InSiTe₃, 2D sheet / GW (G0W0 from r²SCAN) / calculated band gap 2.0 eV
MnFeHfGe₂ (I4̄m2, no. 119) / PBEsol+DMFT / calculated band gap 0.0 eV
Al₂GeSe (I4̄2d, no. 122) / DFT (PBEsol) / calculated band gap 1.1 eV
YCrRh₆ (P4/mmm, no. 123), keeping the YCrPt₆ lattice / DFT (PBEsol) / calculated band gap 0.0 eV
Ba₃GeS₄ (P4/mmm, no. 123) / DFT-LDA / calculated band gap 1.4 eV
AgBiSe₂ (silver bismuth diselenide) (R3m, no. 160) / optPBE-vdW / calculated band gap 1.1 eV [measured: AgBiSe2 (P-3m1): band gap = 0.6 eV (at an unstated temperature)]
AuInGeS₄ (I4̄, no. 82) / DFT-LDA / calculated band gap 0.8 eV
MgHgCdS3 (P3m1), on the lattice of MgHgZnS3 / PBE0 / calculated band gap 2.5 eV
IrCo₅ (P6̄2m, no. 189) / BEEF-vdW / calculated band gap 0.0 eV
ScHfTaO6 (P-31c) / ωB97X / calculated band gap 10.3 eV
MgCd₄Zn₃S₈ (P3m1, no. 156), +0.8% uniaxial deformation along [0001] / HSE06 hybrid DFT / calculated band gap 2.3 eV
SeF6 (Im-3m), at 6 GPa / GW (G0W0 from PBE) / calculated band gap 9.2 eV
Fe₂Te₃ (ferric telluride) (R3̄, no. 148) / HSE06 hybrid DFT / calculated band gap 0.0 eV
C₂H₆Hg₂O₆S₂ (C2/c, no. 15) / MS0 / calculated band gap 3.4 eV
CaMgO4 (P21/c) / r2SCAN meta-GGA / calculated band gap 4.0 eV
BaSrHf₂O₆ (R3m, no. 160) / HISS / calculated band gap 6.1 eV
TlCu₂InCl₆ (R3̄, no. 148), -1.5% uniaxial deformation along [112̄0] / evGW0@PBEsol / calculated band gap 3.3 eV
HgZn₃S₄ (P3m1, no. 156), biaxially strained by -2% in the (0001) plane / GW (G0W0 from r²SCAN) / calculated band gap 1.8 eV
Cd₃ZnSe₃Te (Pm, no. 6) / evGW@r²SCAN / calculated band gap 1.9 eV
RuO4 (C2/c) / evGW0@r²SCAN / calculated band gap 5.2 eV
alpha-yttrium dicarbide / HSE06 hybrid DFT / calculated band gap 0.0 eV [measured: band gap = 0 eV (CaC2 type (C11a), body-centred tetragonal, a metal, no gap)]
Ti6NiBi2 (P-62m) / HSE06 hybrid DFT / calculated band gap 0.0 eV
TiSn₂S₄Se₂ (P3̄m1, no. 164) / HSE06+D3(BJ) / calculated band gap 1.2 eV
NpN₂ (Fm3̄m, no. 225) / PBEsol+SOC (remark: doubtful) / calculated band gap 0.0 eV
ZnHg₂Te₃ (Cmc2₁, no. 36) / DFT (PBEsol) / calculated band gap 0.0 eV
Ir₆SnGe (P4₂/mcm, no. 132) / vdW-DF-C09 / calculated band gap 0.0 eV
Se₇O₆F₃₀ (R3̄, no. 148) / HSE06 hybrid DFT / calculated band gap 4.0 eV
SrCa7Ni4 (P1), +3% biaxial strain in the (100) plane / HSE06 hybrid DFT / calculated band gap 0.0 eV
Pt8Cu (I4/mmm), on the lattice of Rh8Cu / MS-B86bl / calculated band gap 0.0 eV
ZrAu₂Al (P6₃/mmc, no. 194), biaxially strained by -0.8% in the (0001) plane / DFT-LDA / calculated band gap 0.0 eV
TiHf₂S₂Se₄ (P3m1, no. 156), external pressure of 0.5 GPa / r²SCAN+rVV10 / calculated band gap 0.2 eV
La₂CuN₃ (Immm, no. 71), biaxially strained by +2.4% in the (100) plane / HSE06 hybrid DFT / calculated band gap 0.0 eV